Calculated properties

According to DFT (LDA), a (1 0 0)-oriented Zr3Ga2 surface (P4/mbm) (10.9 Å film) (remark: doubtful: it includes the strain energy of another functional's geometry) has a surface energy of 2.30 J/m2.
According to DFT-PBEsol, BaPb3 (Pm-3m) has a density of states within about 0.4 eV of the Fermi level of 0.436 states/eV per atom.
At the DFT-PBEsol level, a neutral bismuth vacancy (site 1 of 2) in In3SbBi2 (P3m1) (24-atom cell) shows a mean outward shift of the defect site's first shell of neighbours of -0.421 Å and a largest shift of a host atom of 0.679 Å.
According to HSE06@PBE, a 2D form of CdGeBr6 (R3) (2 layers) has an electron affinity of 5.21 eV.
At the DFT (LDA) level, a sheet of Ge2AsP (Cm) (2 layers) (remark: doubtful) shows an electron affinity of 4.36 eV.
According to BLYP, a (0 1 0)-oriented TiPdSi2 surface (P2_1/m) (5.3 Å film) has a density of states within about 0.2 eV of the Fermi level of 0.643 states/eV per atom.
According to DFT-PBE, a (0 0 1)-oriented CoCu2 surface (I4/mmm) (11.2 Å film) has a surface energy of 1.51 J/m2.
According to DFT-PBEsol, the (100) surface of Cu3In2AlO6 (C2/m) (7.0 Å film) has a mean distance to the nearest neighbour of 1.847 Å, a distance between the film's outermost nuclei of 6.396 Å and a shortest distance between two atoms of 1.786 Å.
At the PET-OMAD-S (machine-learned potential) level, a (11-20)-oriented Be3HgS2Se2 surface (R3m) (5.5 Å film) shows a surface energy of 0.33 J/m2.
According to DFT-PBE, VTaO4 (I-4m2) (remark: doubtful) has a density of states within about 0.4 eV of the Fermi level of 0.440 states/eV per atom and a spin polarisation near the Fermi level of 91.65 %.
According to HSE06@PBE, a (0 0 1)-oriented CdSnO3 surface (C2/m) (14.1 Å film) has a calculated smallest direct gap of 2.316 eV. In the lab, bulk CdSnO3 (Pnma) shows a band gap of 3.0 eV (powder).
At the DFT-PBE level, a neutral silicon antisite on the germanium site in GeSiN2O (Cm) (30-atom cell) shows a calculated widest gap near the Fermi level of 3.581 eV and a calculated gap between filled and empty levels of 3.581 eV.
According to MACE-MPA-0 (machine-learned potential), a (11-20)-oriented Ga2AsBi surface (R3m) (10.5 Å film) has a surface energy of 0.33 J/m2.
At the PET-OMAD-S (machine-learned potential) level, Li3LaAg4 (Im-3m) shows a volume of 19.8 Å³/atom.
According to DFT-PBEsol, B2 CoSi has a formation energy of -0.50 eV/atom. Experiment gives CoSi (FeSi type, P213) a formation enthalpy of -24 kcal/mol, or -0.52 eV/atom.
At the DFT-PBEsol level, Fe3Ni (Cmmm) shows a magnetic moment of 1.98 μB/atom.